Calculated properties

## ScNbFe₄ (space group P6̄m2, No. 187)
DFT-PBE results
average volume per atom: 13.6 A^3/atom

## CsNaNiF₆ (space group F4̄3m, No. 216)
DFT-PBEsol results
lowest optical phonon frequency at Γ (imaginary shown as negative): -82.03 cm^-1

## B1 iron(II) oxide, +3% uniaxial strain along [111]
DFT (LDA) results
DOS near EF (about ±0.2 eV): 0.850 states/eV per atom
average Fermi velocity: 2.739 10⁵ m/s
spin polarization near the Fermi level: -59.96 %
largest on-site spin moment: 3.487 μB
experimental value: FeO (Fm-3m): ordered moment 4.03 μB (for Fe, for the composition Fe₀.₉₉O, at 8 K, by neutron diffraction, on a powder)

## HfSSe (space group P3m1, No. 156)
PBE+D3(BJ) results
length of lattice vector a: 3.660 Å
length of lattice vector c: 5.912 Å
ρ: 7.009 g cm⁻³
mean nearest-neighbor separation: 2.583 Å
min. Se–1NN distance: 2.671 Å
longest Se bond length in the first coordination shell: 2.671 Å

## Mn₃Zn₂Tl (space group P4/mmm, No. 123)
PET-OMat-S (machine-learned potential) results
lowest optical phonon frequency at Γ (imaginary shown as negative): 56.52 cm^-1

## TiSi2C3 (space group I-4m2)
DFT-PBE results
ΔEf: -0.13 eV per atom

## Sr₂TiNbO₆ (space group Fm3̄m, No. 225), +1.5% uniaxial strain along [110]
DFT-PBEsol results
average volume per atom: 12.5 A^3/atom

## TaNbSi2 (space group R-3m)
DFT-PBEsol results
ΔEf: -0.17 eV per atom